Calculated properties

Compound	Space group	Case	Method	Remark	Result	observed
Mg3STe2 (11-20) surface	No. 164	4.0 Å slab	PBEsol	-	valence band maximum below the vacuum level 5.10 eV	-
HfSSe	No. 8	-	HSE06@PBE	-	calculated minimum direct band gap 1.498 eV	-
GaPtFeMn (1 1 0) surface	No. 216	4.2 Å slab	PBEsol	-	electronic density of states near the Fermi level (within about 0.2 eV) 1.330 states/eV per atom; spin polarisation in the vicinity of the Fermi level -66.16 %; maximum atom-resolved spin moment 4.017 Bohr magnetons	-
Ni2CoFe5 (0 1 0) surface	No. 35	5.8 Å slab	vdW-DF-cx	-	electron work function 4.75 eV	-
niobium monoxide	No. 221	neutral point defect H_i, O-rich environment, 24 atoms per supercell	PBE	doubtful: it includes the strain energy of another functional's geometry	E_f -0.30 eV	-
ZnMg3O4	No. 65	-	MACE-MPA-0 (machine-learned potential)	-	formation energy from the elements -2.49 eV per atom	-
SnGeSi (0 0 1) surface	No. 12	slab thickness 10.6 Å, H-passivated	MACE-MPA-0+D3(BJ) (machine-learned potential)	-	surface formation energy with respect to the bulk and H2 molecules 0.640 J/m²	-
VTaAl2O8	No. 8	neutral point defect Va_Al (site 1 of 2), supercell of 36 atoms	PBEsol	-	maximum atom-resolved spin moment 0.487 Bohr magnetons	-
ThCr2Si2-type Pd2LaAs2 (1 0 0) surface	-	6.5 Å slab	WC	-	electronic density of states near the Fermi level (within about 0.2 eV) 0.478 states/eV per atom	-
Sb4Se3Te3	No. 6	two-dimensional crystal, layer count 2	LDA	doubtful: the k-points may have missed a band edge, or a crossing of bands	CBM depth below vacuum 4.11 eV	-
Hf2PbBaO6	No. 107	-	LDA	-	atomic volume 13.9 Å^3/atom	-
InGaAs2	-	(100) film, about 12 Å thick ({11-20} on the underlying hexagonal axes)	PBEsol	-	a-axis lattice constant 6.803 Å; unit-cell edge length b 7.207 Å; average nearest-neighbour interatomic distance 2.485 Å; geometric thickness (center to center of the outermost atoms) 11.11 Å	-
Ga3CuCo	No. 156	point defect Ir_Co, sublattice concentration 1/6	PBE	-	substitution energy E_sub -0.37 eV	-
MoTi3Si4	No. 6	point defect Sn_Si (site 4 of 4), 25% Sn substitution	PBEsol	-	electronic density of states near the Fermi level (within about 0.4 eV) 0.641 states/eV per atom	-
InCuAg2 (11-20) surface	No. 156	7.4 Å slab	PBEsol	-	average nearest-neighbour interatomic distance 2.638 Å; z_max − z_min of the slab's atomic positions 6.560 Å; closest atom–atom distance 2.446 Å	-
cubic strontium titanate	No. 221	-	rigid-ion Morse (force field)	-	atomic volume 12.1 Å^3/atom	volume 11.85 Å³/atom (diffraction)